DFT results

When manganese tungstate (P$\bar{1}$) is calculated with HISS (remark: not the ground state), the volume per atom is 11.5 Å^3/atom. Experimentally, MnWO4 (P2/c) has a volume of 11.58 Å³/atom (diffraction). When tetragonal CaCu$_3$Si (I4mm) is calculated with LDA, the volume per atom is 15.4 Å^3/atom.